Computed values

Q: What does AM05 give for intermetallic TaMo4 [I4/m] (remark: doubtful: it includes the strain energy of another functional's geometry)?
A: The formation energy is -0.10 eV per atom.

Task: estimate the PBE result for the (001) surface of Mg2Zn [C2/c] (12.4 Å film).
Answer: surface energy σ 0.58 J/m^2

Task: estimate the PBE0@PBE result for a (0 1 0) slab of diaspore (HAlO2) [Pnma] (7.1 Å film).
Answer: E_vac − E_VBM 8.31 eV

Q: What does LDA give for a (1 0 0) slab of rubidium palladium telluride Rb2PdTe2 [Immm] (4.0 Å film)?
A: The calculated band gap is 0.00 eV.

Task: estimate the MACE-MPA-0 (machine-learned potential) result for Cl_O in Si2N2O (disilicon dinitride oxide) [Cmc21] (1 in 6).
Answer: substitution energy E_sub 4.08 eV

Task: estimate the PBE result for the rock-salt sodium iodide (1 1 0) surface (6.8 Å film) (remark: doubtful: it includes the strain energy of another functional's geometry).
Answer: surface energy σ 0.21 J/m^2

Q: What does HSEsol give for ZrTiO4 (zirconium titanate) [Pc]?
A: The calculated band gap is 4.45 eV.
In experiments on ZrTiO4 (alloy, Pbcn), the band gap is 3.65 eV (diffuse reflectance at room temperature).

Task: estimate the PBE result for the PdSeS (1 0 0) surface [Pca21] (8.5 Å film) (remark: doubtful: it includes the strain energy of another functional's geometry).
Answer: surface energy σ 0.55 J/m^2

Q: What does MACE-MPA-0 (machine-learned potential) give for the (100) surface of FePdNi2 [I4/mmm] (7.3 Å film)?
A: The surface energy σ is 2.06 J/m^2.

Q: What does MACE-MPA-0+D3(BJ) (machine-learned potential) give for N_O (4-fold site) in alpha-lithium metaborate (1 in 16)?
A: The substitution energy E_sub is 5.49 eV.

Task: estimate the r2SCAN result for Cd_i^× in cadmium zinc telluride CdZn3Te4 [P3m1] (32-atom cell, from the pure elements) (remark: doubtful: it includes the strain energy of another functional's geometry).
Answer: formation enthalpy 2.23 eV

Q: What does LDA give for H_i^× in SiGe [Imm2] (32-atom cell, Ge-rich) (remark: doubtful: it includes the strain energy of another functional's geometry)?
A: The formation enthalpy is 0.84 eV.

Task: estimate the PBE result for the (010) surface of HfZr2MoC4 [Cm] (6.5 Å film).
Answer: surface energy σ 2.82 J/m^2

Task: estimate the rVV10 result for a two-dimensional structure of indium gallium selenide In5GaSe6 [Cm] (1 layer) (remark: doubtful).
Answer: E_vac − E_CBM 4.73 eV

Q: What does rev-vdW-DF2 give for a sheet of BiCrS2Br2 [Pmm2] (1 layer)?
A: The spin polarization near the Fermi level is 99.99 % and the largest atomic spin magnetic moment is 2.952 μ_B.

Q: What does PBEsol give for the (010) surface of marcasite-type RuP2 [Pnnm] (11.7 Å film)?
A: The E_vac − E_VBM is 5.45 eV.